Computed values

When ScVO4 (I41/a) is measured, the highest zone-centre phonon is 826.1 cm⁻¹ (powder, Raman).
Task: estimate the r²SCAN+D3(BJ)-ATM result for scandium vanadate (space group P2/c, No. 13) (remark: without LO-TO splitting).
Answer: maximum zone-center phonon frequency (no LO-TO splitting) 868 1/cm

Q: What does CHGNet 0.3.0 (machine-learned potential) give for intermetallic AlNi (space group R-3m, No. 166) (remark: without LO-TO splitting)?
A: The maximum zone-center phonon frequency (no LO-TO splitting) is 396 1/cm.

Q: What does PET-MAD-S 1.6 (machine-learned potential) give for Ag₂BaGeS₂Te₂ (space group C2, No. 5) (remark: without LO-TO splitting)?
A: The maximum zone-center phonon frequency (no LO-TO splitting) is 364 1/cm.

Task: estimate the MACE-MPA-0 (machine-learned potential) result for the cerium zirconium palladium antimonide CeZrPd₂Sb₂ (space group P-3m1, No. 164) (remark: not the ground state; without LO-TO splitting).
Answer: maximum zone-center phonon frequency (no LO-TO splitting) 186 1/cm

Q: What does MACE-MPA-0 (machine-learned potential) give for stannite Cu₂HgS₄Sn (remark: without LO-TO splitting)?
A: The maximum zone-center phonon frequency (no LO-TO splitting) is 316 1/cm.

Task: estimate the vdW-DF3-opt1 result for CH2As4 (space group Pm) (remark: without LO-TO splitting).
Answer: maximum zone-center phonon frequency (no LO-TO splitting) 2968 1/cm

Q: What does PET-MAD-S 1.6 (machine-learned potential) give for Cs2SeF2Cl4 (space group I4/mmm) (+2.25% uniaxial strain along [110]) (remark: without LO-TO splitting)?
A: The maximum zone-center phonon frequency (no LO-TO splitting) is 435 1/cm.

Q: What does vdW-DF-cx give for B2 rhodium aluminide (+1% uniaxial strain along [110]) (remark: without LO-TO splitting)?
A: The maximum zone-center phonon frequency (no LO-TO splitting) is 291 1/cm.

Task: estimate the GGA-PBEsol result for Al₃As₂GaP₂ (space group Pmm2, No. 25) (at 3 GPa) (remark: without LO-TO splitting).
Answer: maximum zone-center phonon frequency (no LO-TO splitting) 452 1/cm

Q: What does AM05 give for cobalt mononitride (space group F-43m, No. 216) (at 6 GPa) (remark: without LO-TO splitting)?
A: The maximum zone-center phonon frequency (no LO-TO splitting) is 668 1/cm.

Task: estimate the PET-MAD-S 1.6 (machine-learned potential) result for Mg₇Se₃Te₄ (space group R3m, No. 160) (remark: without LO-TO splitting).
Answer: maximum zone-center phonon frequency (no LO-TO splitting) 321 1/cm

Q: What does HSE give for the beryllium zinc telluride BeZn₃Te₄ (space group R3m, No. 160) (remark: without LO-TO splitting)?
A: The maximum zone-center phonon frequency (no LO-TO splitting) is 473 1/cm.